formula, symmetry, system, theory, theoretical lowest direct bandgap [eV], observed
cubic Ag2LiScCl6, Fm-3m, -, DFT-HSE06, 2.982, -
triclinic Hf3ZrO8, P1, (001)-plane biaxial strain: +0.5%, PBE0@PBE, 7.120, -
MgZnO2, P-3m1, +2.4% uniaxial strain along [11-20], HSE06@PBE, 3.674, "MgZnO2 (alloy, P63mc): band gap = 4.5 eV (film)"
tetragonal ZrHfO4, P4/mmm, 10 GPa, HSE06@PBE, 5.433, -